Computed values

With HISS, we obtain for half-Heusler IrTiSb (pressure: 2 GPa) a volume of 18.6 Å^3/atom.

With DFT (PBEsol), we obtain for orthorhombic Au$_2$Rb$_2$Se$_3$S [Amm2] a volume of 28.2 Å^3/atom.

Calculations on orthorhombic MoNb [Imma] with r2SCAN meta-GGA yield a volume of 16.7 Å^3/atom.

Calculations on beta-cristobalite-type GeO2 [I-42d] (+2% biaxial strain in the (001) plane) with PET-OMat-S (machine-learned potential) yield a volume of 17.1 Å^3/atom. When unstrained GeO2 (P42/mnm) is measured, the volume is 9.26 Å³/atom (diffraction).

Calculations on orthorhombic AgNCO [Cmcm] (+2% (100) biaxial strain) with rVV10 yield a volume of 15.2 Å^3/atom.

Calculations on InGeTe [R-3m] with vdW-DF2 yield a volume of 36.2 Å^3/atom.

With CHGNet 0.3.0 (machine-learned potential), we obtain for ZrNiAl-type SnPdLa (+3% axial strain in the [11-20] direction) a volume of 24.8 Å^3/atom.

With r2SCAN meta-GGA, we obtain for NiAs-type titanium(II) selenide [P6$_3$/mmc] (+1% (11-20) biaxial strain) a volume of 17.3 Å^3/atom. In the lab, unstrained TiSe (P63/mmc) shows a volume of 17.06 Å³/atom (diffraction).